Calculated properties

HSE06+D3 predicts that C10H2F4O2Se [#2] has a computed band-gap energy of 4.01 eV.
AM05 predicts that Si5S6 [C2/m] (+1.6% uniaxial strain along [100]) has a computed band-gap energy of 0.00 eV.
r2SCAN+rVV10 gives YNi3Si2 [#191] a computed band-gap energy of 0.00 eV.
HSE06 gives TiZrSnS6 [R3] a computed band-gap energy of 1.13 eV.
HSE03 predicts that CdY2Cu2 [#127] has a computed band-gap energy of 0.00 eV.
HSE06@PBE gives BaCd2P2 [#164] (+3% (11-20) biaxial strain) a computed band-gap energy of 1.08 eV. In the lab, unstrained BaCd2P2 (P-3m1) shows a band gap of 1.46 eV (powder, photoluminescence).
rSCAN gives stishovite (silicon dioxide) a computed band-gap energy of 6.03 eV. Measurements on it find an optical gap of 8.75 eV (single crystal, 290 K, optical absorption threshold).
r2SCANh gives C6H6S6 [#14] a computed band-gap energy of 3.23 eV.
DD-RSH-CAM predicts that BaPbMo2O8 [#82] has a computed band-gap energy of 5.70 eV.
rMS-RPBEl predicts that Au2SnBi [#187] has a computed band-gap energy of 0.00 eV.
r2SCAN gives Co4PdPt [#8] a computed band-gap energy of 0.00 eV.
rMS-RPBEl predicts that Nb6Cr2Sn [Imm2] (+3% biaxial strain in the (001) plane) has a computed band-gap energy of 0.00 eV.
HISS gives Gd4PtHg2Ga [#47] a computed band-gap energy of 0.00 eV.
HSE06 predicts that CsTlSe [#129] has a computed band-gap energy of 1.60 eV.
WC gives AgInSe2 [R-3m] (on the lattice of AgBiSe2) a computed band-gap energy of 0.00 eV. As measured, unstrained AgInSe2 (chalcopyrite, I-42d) has a band gap of 1.22 eV (13 K, optical absorption).
HISS gives Pu2Pt2Pb [P4/mbm] a computed band-gap energy of 0.00 eV.
DD-PBE0 predicts that TFE [#14] has a computed band-gap energy of 9.75 eV.
PBEsol+DMFT predicts that Au3Pd [I4/mmm] has a computed band-gap energy of 0.00 eV.
r2SCAN gives CsScO2 [R-3m] a computed band-gap energy of 2.68 eV.
MN12-SX gives ordered PtS0.2Se1.6Te0.2 [#156] (ε_biax = +2% in the (0001) plane, all other strains zero) (remark: doubtful) a computed band-gap energy of 0.21 eV.
SOGGA predicts that Nb5Mo3 [#123] (under uniaxial strain of -2.4% in the [001] direction, other dimensions fixed) has a computed band-gap energy of 0.00 eV.
r2SCAN-L gives MoIr3 [#194] (under uniaxial strain of +3% in the [1-100] direction, other dimensions fixed) a computed band-gap energy of 0.00 eV.
r2SCAN gives Ta4N5 [#87] (ε_[100] = -1.5%, uniaxial) a computed band-gap energy of 0.00 eV.
HSE06 gives Sn2TiO4 [#135] (ε_biax = +4.5% in the (001) plane, all other strains zero) a computed band-gap energy of 2.24 eV. Experimentally, unstrained Sn2TiO4 (P42/mbc) has a band gap of 1.5 eV (powder, surface photovoltage spectroscopy).